Calculated properties

Calculations on orthorhombic magnesium zinc oxide Mg5ZnO6(010) surface in Cmmm, #65 (6.3 Å film) with PBE+D3(BJ) yield a VBM depth below vacuum of 4.26 eV.
With PBE, we obtain for an Ag(Mg) center (site 1 of 2) in monoclinic magnesium zinc telluride MgZnTe2 in Cm, #8 (12.5% Ag) a unit cell dimension a of 14.83 Å, a unit cell dimension b of 4.456 Å, a unit cell dimension c of 7.806 Å, a ⟨d⟩ from the doped site to its 4 NNs of 2.787 Å and a relative change in mean atomic volume of -0.507 %.
With WC, we obtain for the (111) surface of Rh in Fm-3m (8.9 Å film) an average DOS within approximately ±0.2 eV of the Fermi level of 1.621 states/eV per atom.
Experiment gives HfSe2 (P-3m1) a band gap of 1.13 eV (n-type). With PBE, we obtain for a sheet of 1T-HfSe2 in P-3m1 (2 layers) a computed VBM–CBM gap of 0.69 eV.
With r2SCAN, we obtain for monoclinic In2AlP2As in Cm, #8 a unit cell dimension a of 13.64 Å, a unit cell dimension b of 4.107 Å, a unit cell dimension c of 5.821 Å, a D_calc of 4.424 g/cm³, an average nearest-neighbour interatomic distance of 2.448 Å and a conventional unit-cell parameter β of 115.1 degrees.
Calculations on rhombohedral cadmium manganese selenide CdMnSe2(11-20) surface in R3m, #160 (8.6 Å film) with PBEsol yield an EA of 4.41 eV.
With r2SCAN, we obtain for a neutral Ge(Al) center in tetragonal lanthanum aluminum germanide LaAlGe in I41md, #109 (30-atom cell) an average DOS within approximately ±0.4 eV of the Fermi level of 0.318 states/eV per atom.
With PW91, we obtain for low-temperature Ni3Sn2(001) surface (16.4 Å film) a work function Φ of 4.41 eV.
With PBE, we obtain for InAlGaN3 in Cm an electron effective mass of 0.15 m_0.
Calculations on a Bi(Ge) center in β-MoGe2 in I4/mmm, #139 (1 in 18) with PBEsol (remark: doubtful: it includes the strain energy of another functional's geometry) yield an energy of substitution of 2.23 eV.
In the lab, K2PtF6 (P-3m1) shows a volume of 14.81 Å³/atom (diffraction). With PBE, we obtain for trigonal potassium platinum fluoride K2PtF6 in P-3m1, #164 a V/N of 15.9 Å³ per atom.
With LDA, we obtain for orthorhombic intermetallic Au3In(100) surface in Pmmn, #59 (7.0 Å film) an average DOS within approximately ±0.2 eV of the Fermi level of 0.429 states/eV per atom.
With PBE, we obtain for CoPtAl2 in P4/mmm a V/N of 13.2 Å³ per atom.
With RPBE, we obtain for orthorhombic intermetallic ScVAl2(110) surface in Pmmm, #47 (6.9 Å film) (remark: doubtful: it includes the strain energy of another functional's geometry) a surface energy σ of 1.26 J/m2.
Calculations on monoclinic GaAl2P2As in Cm, #8 with MACE-MPA-0 (machine-learned potential) yield an elastic Debye temperature θ_D of 420.8 K.
Calculations on trigonal sodium copper chloride NaCuCl2(11-20) surface in P3m1, #156 (8.1 Å film) with HSE06 yield an EA of 2.15 eV.
Calculations on rhombohedral MgHgSeTe(11-20) surface in R3m, #160 (4.4 Å film) with SevenNet-l3i5 (machine-learned potential) yield a surface energy σ of 0.16 J/m2.
With WC, we obtain for Bi substituting for Ti in ZrTiO4 in P21 (1 in 4) (remark: doubtful) a total spin moment per cell of 0.218 μB and a max. atomic spin moment m_s of 0.034 μB.
When undoped Ga2PAs (alloy, F-43m) is measured, the band gap is 2.0 eV (300 K). With LDA, we obtain for Si substituting for Ga (next to 1 As and 3 P) in CuPt-ordered Ga2PAs in R3m (12.5% Si) a computed max. energy gap near E_F of 0.465 eV and a computed E_gap (HOMO-LUMO) of 0.000 eV.
Calculations on the (110) surface of Zr2PdZn in P4/mmm (9.5 Å film) with PET-OMat-S (machine-learned potential) yield a surface energy σ of 1.38 J/m2.
Calculations on Hg2Zn3S4Se in R3m with PBE+D3(BJ) yield a computed VBM–CBM gap of 0.55 eV.
Calculations on monoclinic intermetallic CoCu4(100) surface in C2/m, #12 (7.3 Å film) with PBEsol yield a magnetic moment per atom of 0.31 μB/atom.
With PBEsol, we obtain for monoclinic CoNiGeSi(010) surface in P21/m, #11 (9.7 Å film) an average DOS within approximately ±0.2 eV of the Fermi level of 0.464 states/eV per atom.
With PET-MAD-S 1.6 (machine-learned potential), we obtain for a neutral N(i) center in hcp Cu (under +2% of biaxial strain in the (0001) plane, 36-atom cell, from the pure elements) a formation energy E_f of 1.63 eV.
Calculations on a neutral V(Se) center in trigonal WMoSeTe3 in P3m1, #156 (24-atom cell, from the pure elements) with MACE-MPA-0 (machine-learned potential) (remark: doubtful: it includes the strain energy of another functional's geometry) yield a formation energy E_f of 2.85 eV.
With PBE, we obtain for cubic intermetallic CoCuAl(110) surface in F-43m, #216 (5.9 Å film) (remark: doubtful) a work function Φ of 4.45 eV.
Calculations on the (010) surface of RbAgHfTe3 in P21/m (12.5 Å film) with MACE-MPA-0+D3(BJ) (machine-learned potential) yield a surface energy σ of 0.52 J/m2.
With r²SCAN+D3(BJ), we obtain for Au in Fm-3m an average DOS within approximately ±0.2 eV of the Fermi level of 0.266 states/eV per atom and an average Fermi velocity of 14.39 10⁵ m/s.
Calculations on a neutral V(C) center (next to 3 Si and 1 Ta) in trigonal TaSiC2 in P3m1, #156 (36-atom cell, from the pure elements) with PBEsol yield a formation energy E_f of 1.70 eV.
Calculations on the (11-20) surface of Si3Ge2Sn in P3m1 (6.0 Å film, hydrogen-capped) with LDA (remark: doubtful: it includes the strain energy of another functional's geometry) yield an excess energy per unit surface area vs. the bulk and free H2 molecules of 0.033 J/m2.
Calculations on trigonal indium gallium aluminum antimonide InGaAlSb3(11-20) surface in P3m1, #156 (6.6 Å film) with PBEsol yield an EA of 4.70 eV.
With SevenNet-0 (machine-learned potential), we obtain for monoclinic gadolinium gallium oxide GdGaO3 in C2/m, #12 a lowest zone-centre optic mode frequency (negative when imaginary) of 86.49 cm^-1.